Computed values

| crystal | space group | system | method | result | measured |
|---|---|---|---|---|---|
| MgV$_{4}$O$_{8}$ | F$\bar{4}$3m, #216 | - | LDA | density of states N(E) averaged over approximately E$_{F}$ ± 0.4 eV 0.568 states/eV per atom; spin polarization near the Fermi level 49.94 %; maximum spin magnetic moment on a single atom 1.351 μB | - |
| MgCdSe2 | R3m | - | PBEsol | cell volume per atom 27.2 Å³ per atom | - |
| delta′-NbN | P6$_{3}$/mmc, #194 | +3% biaxial strain in the (0001) plane | r²SCAN | theoretical VBM–CBM gap 0.00 eV | unstrained NbN (phase not stated): band gap 0 eV (a metal, no gap) |
| LuTiAl$_{2}$O$_{6}$ | P4/mmm, #123 | at 2.5 GPa | SCAN | density of states N(E) averaged over approximately E$_{F}$ ± 0.2 eV 0.234 states/eV per atom; spin polarization near the Fermi level 100 %; maximum spin magnetic moment on a single atom 1.021 μB | - |
| InBN$_{2}$ | P$\bar{6}$m2, #187 | - | rev-vdW-DF2 | cell volume per atom 12.1 Å³ per atom | - |
| TiNbCN | P-6m2 | - | PBEsol | lowest optical-branch frequency at the BZ center (negative for an imaginary mode) 253.4 1/cm | - |
| Tl3AsSe3 | R3m | - | r²SCAN | calculated density 7.291 g/cm³; average nearest-neighbor distance 2.733 Å; length of lattice vector a 10.07 Å; c lattice constant 7.190 Å; mean first-shell distance at the Se site 2.402 Å | density 7.83 g/cm³, a = 9.87, c = 7.094 Å (single crystal) |
| fcc Co | - | - | PBE | compression modulus 204 GPa | bulk modulus 182 GPa (300 K) |